vdW-DF-cx run on W3Cr (Fm-3m), (110) surface, 8.7 Å film finished: electron work function = 4.62 eV
PET-OMAD-S (machine-learned potential) run on TiPdZnAl (F-43m), (110) surface, 10.9 Å film finished: surface energy σ = 1.51 J/m^2
rVV10 run on Mo3S6Te2Ti (No. 1), neutral S monovacancy (site 5 of 6), 24-atom cell (remark: doubtful: it relaxed to a cell whose proportions differ from the given one's by over 8%) finished: N(E) within ~0.4 eV of EF = 0.565 states/eV per atom
DFT-PBEsol run on VW8 (I4/mmm) finished: bulk elastic modulus = 310 GPa
DFT-r2SCAN run on CoFeNi2 (No. 6) finished: magnetic moment = 1.51 μ_B/atom
r2SCAN+SOC run on ordered Hf0.5Zr2.5Ru2(110) surface (No. 123), 6.9 Å film finished: N(E) within ~0.2 eV of EF = 0.859 states/eV per atom
DFT-r2SCAN run on CrRu3 (P-6m2), W substituting for Cr, 1 in 9 finished: lattice parameter a = 2.682 angstrom, lattice parameter c = 8.459 angstrom, average of the 12 shortest interatomic distances from the doping site = 2.684 angstrom, per-atom volume change ΔV/V0 = 0.909 %
DFT (LDA) run on Ti2ZnO (Cmcm), (001) surface, 6.2 Å film finished: electron work function = 3.87 eV
DFT-r2SCAN run on O6Ta3Ti (No. 148), Cl incorporated on the O sublattice (4-fold site), 1 in 24 finished: energy of substitution = 3.96 eV
DFT-PBEsol run on Ba3CaSr4Cd8 (R3m) finished: formation energy from the elements = -0.22 eV/atom
WC run on F6Rb2Rh(11-20) surface (No. 164), 11.8 Å film (remark: doubtful: it includes the strain energy of another functional's geometry) finished: surface energy σ = 0.33 J/m^2
DFT-r2SCAN run on ScRuNiZn (F-43m), (110) surface, 6.4 Å film finished: N(E) within ~0.2 eV of EF = 0.835 states/eV per atom
r2SCAN+SOC run on 1T-HfTe2, Se incorporated on the Te sublattice, 1 in 18 (remark: doubtful: it includes the strain energy of another functional's geometry) finished: energy of substitution = -0.79 eV
DFT-PBEsol run on scheelite-type CaMoO4 (I41/a), (101) surface, 9.5 Å film finished: electron affinity (EA) = 2.50 eV
DFT-PBEsol run on As4GaIn4N (No. 87) finished: V/N = 19.9 A^3/atom
rMS-RPBEl run on K3NbO2SeS (Cm) (remark: doubtful) finished: electron effective mass m* = 1.71 mₑ
DFT-r2SCAN run on AuHfZn4 (No. 191) finished: lattice parameter a = 4.300 angstrom, lattice parameter c = 5.902 angstrom, ρ_calc = 11.19 g/cm^3, mean nearest-neighbour (NN) spacing = 2.618 angstrom, minimum atomic pair distance r_min = 2.483 angstrom
DFT-PBEsol run on LiO2 (Pbca), (001) surface, 7.4 Å film finished: electron affinity (EA) = 4.45 eV
PBEsol+DMFT run on Fe3B4 (Immm) finished: maximum long-time d-shell magnetic moment in the paramagnetic phase = 0.759 μ_B, largest unscreened (instantaneous) d-shell local moment = 1.815 μ_B, mass enhancement factor = 2.354
PBEsol+DMFT run on Ir8Nb(110) surface (No. 139), 5.8 Å film finished: maximum long-time d-shell magnetic moment in the paramagnetic phase = 0.028 μ_B, largest unscreened (instantaneous) d-shell local moment = 1.680 μ_B, mass enhancement factor = 1.004
DFT-PBEsol run on HfMn4Al (F-43m) (remark: doubtful) finished: maximum site-projected spin moment = 0.197 μ_B
DFT-HSE06 run on Cs3RbAg2Bi2 (Pm), K substituting for Cs (site 1 of 3), 16.7% K finished: calculated largest spacing between adjacent energy levels near the Fermi level = 1.228 eV, calculated E_LUMO − E_HOMO = 1.228 eV
DFT-HSE06 run on Ba3NSn (No. 194) finished: N(E) within ~0.2 eV of EF = 0.818 states/eV per atom
DFT-PBEsol run on MgRh2Ta (No. 123), Nb incorporated on the Ta sublattice, 1 in 8 finished: energy of substitution = -0.03 eV
r2SCAN+SOC run on AlNTi2 MAX phase, Li incorporated on the Al sublattice, 1 in 8 finished: energy of substitution = 1.72 eV
DFT-r2SCAN run on AlPd2Pt (No. 140), Mn incorporated on the Pt sublattice, 1 in 8 finished: energy of substitution = -0.14 eV
TASK run on ordered In0.75Al0.25N (No. 7), C incorporated on the N sublattice (site 4 of 4), 1 in 16 finished: net spin magnetisation per cell = 1 μ_B, maximum site-projected spin moment = 0.314 μ_B
TM run on Cr2O11Ta2 (No. 166) (remark: doubtful) finished: harmonic mean of the directional hole effective masses = 2.151 mₑ
TASK run on O4TiV(010) surface (No. 11), 7.3 Å film finished: magnetic moment = 0.17 μ_B/atom
PET-OMAD-S+D3(BJ) (machine-learned potential) run on lonsdaleite (C) (No. 194) finished: V/N = 5.6 A^3/atom [experiment: volume 5.56 Å³/atom (diffraction)]
vdW-DF-cx run on CdHg4Se4Te (I-4m2), (100) surface, 8.8 Å film finished: ionization energy = 5.27 eV
DFT-HSE06 run on Al3Cu2Rh(110) surface (No. 123), 10.7 Å film (remark: doubtful: it includes the strain energy of another functional's geometry) finished: surface energy σ = 1.15 J/m^2